Computed values

(101)-oriented B2CoFe2 surface in No. 127, 7.6 Å thick by DFT (PBEsol) → DOS within ~0.2 eV of EF 0.959 states/eV per atom, spin polarisation near the Fermi level -35.24 %, maximum local spin moment 2.187 Bohr magnetons
TaNb2Mo3 in Amm2, (010) surface, 4.8 Å film by MS-B86bl → DOS within ~0.2 eV of EF 0.875 states/eV per atom
(10-10)-oriented GeSi2Ti3Zr3 surface in No. 189, 6.1 Å thick by DFT (PBEsol) → DOS within ~0.2 eV of EF 1.539 states/eV per atom
(110)-oriented Mo5NbW4 surface in No. 123, 8.9 Å thick by AM05 → DOS within ~0.2 eV of EF 0.775 states/eV per atom
(100)-oriented AlCu3Ti2 surface in No. 65, 4.1 Å thick by DFT (r2SCAN) → DOS within ~0.2 eV of EF 0.801 states/eV per atom, spin polarisation near the Fermi level -0.91 %, maximum local spin moment 0.857 Bohr magnetons
PtAu4 in I4/m by OFR2 → DOS within ~0.2 eV of EF 0.329 states/eV per atom
BaScSn in P4/nmm by hybrid DFT (HSE06) → DOS within ~0.2 eV of EF 0.884 states/eV per atom
(11-20)-oriented C2HfNTi2 surface in No. 156, 9.3 Å thick by hybrid DFT (HSE06) → DOS within ~0.2 eV of EF 0.246 states/eV per atom
Al3Ge2Mg3Zn in No. 189 by DFT (LDA) → DOS within ~0.2 eV of EF 0.243 states/eV per atom
Hf3Si2 in No. 127 by rev-vdW-DF2 → DOS within ~0.2 eV of EF 0.664 states/eV per atom
(11-20)-oriented Co4NiPd surface in No. 156, 7.6 Å thick by SOGGA → DOS within ~0.2 eV of EF 1.093 states/eV per atom, spin polarisation near the Fermi level -73.86 %, maximum local spin moment 1.948 Bohr magnetons
MgRh2Ni in I-4m2 by OFR2 → DOS within ~0.2 eV of EF 1.078 states/eV per atom, avg. Fermi velocity vF 2.034 10⁵ m/s
(001)-oriented Sb4Sc5Se surface in No. 71, 10.1 Å thick by SOGGA → DOS within ~0.2 eV of EF 0.418 states/eV per atom
SrMnGe in P4/nmm by HSE12 → DOS within ~0.2 eV of EF 0.303 states/eV per atom, spin polarisation near the Fermi level -9.33 %, maximum local spin moment 4.073 Bohr magnetons [measured: ordered moment = 3.29 μB (for Mn, at a low temperature, by neutron diffraction)]
ScTiPd2 in P4/mmm, (110) surface, 6.7 Å film by SOGGA → DOS within ~0.2 eV of EF 0.918 states/eV per atom
CoNi2Te2 in Ibam, (010) surface, 10.4 Å film by DFT (r2SCAN) → DOS within ~0.2 eV of EF 0.688 states/eV per atom
(110)-oriented Ba2GaSn6 surface in No. 225, 10.8 Å thick by DFT (r2SCAN) → DOS within ~0.2 eV of EF 0.584 states/eV per atom
Ga2YZn2 in No. 139 by hybrid DFT (HSE06) → DOS within ~0.2 eV of EF 0.193 states/eV per atom
TaRuCo2 in I4/mmm, (100) surface, 3.7 Å film by DFT (LDA) → DOS within ~0.2 eV of EF 1.515 states/eV per atom, spin polarisation near the Fermi level -29.56 %, maximum local spin moment 0.287 Bohr magnetons
(010)-oriented Hf5Zn surface in No. 65, 19.4 Å thick by DFT (r2SCAN) → DOS within ~0.2 eV of EF 1.121 states/eV per atom
(001)-oriented BaGaPt surface in No. 198, 13.6 Å thick by DFT (r2SCAN) → DOS within ~0.2 eV of EF 0.543 states/eV per atom
(110)-oriented Hf3Pd5 surface in No. 123, 12.0 Å thick by DFT (r2SCAN) → DOS within ~0.2 eV of EF 0.526 states/eV per atom
Ta2NbSiC4 in P3m1, (11-20) surface, 4.9 Å film by DFT (PBEsol) → DOS within ~0.2 eV of EF 0.223 states/eV per atom
Pd4Ag5 in I4/mmm, (001) surface, 4.0 Å film by HSE12s (remark: doubtful) → DOS within ~0.2 eV of EF 0.282 states/eV per atom
Bi4SY5 in No. 87 by DFT (PBEsol) → DOS within ~0.2 eV of EF 0.261 states/eV per atom
(100)-oriented MoNi5 surface in No. 65, 7.1 Å thick by SCAN+rVV10 → DOS within ~0.2 eV of EF 1.060 states/eV per atom
Sc4RhPt2Zn in R-3m, (10-10) surface, 6.6 Å film by DFT (r2SCAN) → DOS within ~0.2 eV of EF 0.709 states/eV per atom
(001)-oriented Ag2ClF2 surface in No. 70, 7.1 Å thick by r2SCAN+D3(BJ)-ATM → DOS within ~0.2 eV of EF 0.409 states/eV per atom
(110)-oriented Au2RhSc3 surface in No. 123, 9.3 Å thick by hybrid DFT (HSE06) (remark: doubtful) → DOS within ~0.2 eV of EF 0.495 states/eV per atom
(100)-oriented NbRh2Zn surface in No. 139, 8.1 Å thick by r2SCAN+D3(BJ)-ATM → DOS within ~0.2 eV of EF 0.783 states/eV per atom
(110)-oriented CuNi2Ti surface in No. 123, 10.7 Å thick by r2SCAN+rVV10 → DOS within ~0.2 eV of EF 0.419 states/eV per atom
(110)-oriented Hf5Rh4Zn surface in No. 123, 9.3 Å thick by HISS → DOS within ~0.2 eV of EF 0.396 states/eV per atom